Compound  Space group  System  Method  Remark  Result  experiment
NU  #225  -  r²SCAN  doubtful  longitudinal speed of sound in a polycrystal 4.467 km/s; transverse speed of sound in a polycrystal 2.151 km/s; elastic Debye temperature 294.8 K  longitudinal speed of sound 4.802 km/s (polycrystal, ultrasonic pulse-echo), transverse speed of sound 2.75 km/s (polycrystal, ultrasonic pulse-echo), Debye temperature 366 K (rock-salt)
Ca2Pt4Sn3Zn  #21  -  GGA-PBEsol  -  lattice constant a 5.927 Å; lattice constant b 6.117 Å; lattice constant c 11.45 Å  -
Y5InTe4  -  (001) film, about 9 Å thick (on the ordered crystal's own axes), with Ga for the outermost In  r²SCAN  -  density of states within about 0.2 eV of the Fermi level 0.359 states/eV per atom  -
Zr2RuPt3Si4  P-4m2  -  r²SCAN  -  lattice constant a 3.913 Å; lattice constant c 10.44 Å  -
Y2Cu2GeSn  P3m1  (11-20) surface, 8.7 Å film  BEEF-vdW  doubtful  density of states within about 0.2 eV of the Fermi level 0.385 states/eV per atom  -
Mg3BN3  P4/mmm  C substituting for B, 1 in 8  r²SCAN  -  lattice constant a 3.107 Å; lattice constant c 7.794 Å; mean distance from the doped site to its 2 nearest neighbours 1.231 Å; change in volume per atom 0.781 %  -
SZn2Zr4  #12  (100) surface plane, thickness t = 13.3 Å  HSE06  -  calculated band gap 0.0 eV  -
Co5Fe12Ce2  R-3m, No. 166  neutral Ce-on-Co antisite (10-fold site), 38-atom simulation cell, with respect to the elemental phases  GGA-PBEsol  doubtful  formation energy 1.3 eV  -
BiNbTi6  #38  -  HSE06  -  elastic Debye temperature 325.3 K  -
MoTa2  #164  -  MACE-MPA-0 (machine-learned potential)  -  shear modulus (Hill average) 58.47 GPa; Young's modulus (Hill average) 162.4 GPa; elastic constant C11 314.9 GPa; elastic constant C12 197.8 GPa; elastic constant C13 217.3 GPa; elastic constant C33 297.7 GPa  -
Ge2Hf2Ni4Si2Zr  #44  -  r²SCAN  -  density 9.316 g/cm³; mean distance to the nearest neighbour 2.459 Å; lattice constant a 3.856 Å; lattice constant b 6.403 Å; lattice constant c 12.77 Å; mean distance from Zr to its 6 nearest neighbours 2.789 Å  -
CdMgO4Zn2  #119  (100) surface plane, thickness t = 11.1 Å  LDA  doubtful: it includes the strain energy of another functional's geometry  surface energy 0.8 J/m²  -